Calculated properties

Formula & Space group & System & Functional & Result & experimental value \\
\hline
Hg$_{2}$CaGe & Fm$\bar{3}$m & - & HSE & formation energy from the elements -0.24 eV/atom & - \\
Nb$_{5}$Ir$_{7}$ & Pmm2 & +3.6% biaxial strain in the (001) plane, other dimensions held & DFT-LDA & density of electronic states g(E) within roughly 0.4 eV on either side of the Fermi level 0.909 states/eV per atom & - \\
V$_{4}$WC$_{4}$P & R$\bar{3}$m & - & PBEsol+DMFT & largest long-lived d-shell local moment in the paramagnetic state 0.258 μB; maximum short-time (τ = 0) d-shell moment 1.799 μB; quasiparticle mass renormalisation 1.219 & - \\
MnNi3Co & I4mm & - & HSE & density of electronic states g(E) within roughly 0.2 eV on either side of the Fermi level 0.184 states/eV per atom; DOS spin polarization near E$_{F}$ 22.79 %; largest single-site spin moment (m$_{max}$) 4.014 μB & - \\
SbNiF$_{6}$ & R$\bar{3}$ & at 3 GPa & r²SCAN & magnetic moment 0.14 μB per atom & - \\
SbGaO$_{2}$Se & P4mm & - & r²SCAN & formation energy from the elements -1.23 eV/atom & - \\
TiPtAl$_{2}$ & P4/mmm & - & r²SCAN & incompressibility 152 GPa & - \\
pyrochlore lanthanum zirconium oxide & - & - & CHGNet 0.3.0 (machine-learned potential) & volume per atom 14.7 Å³/atom & volume 14.26 Å³/atom (diffraction) \\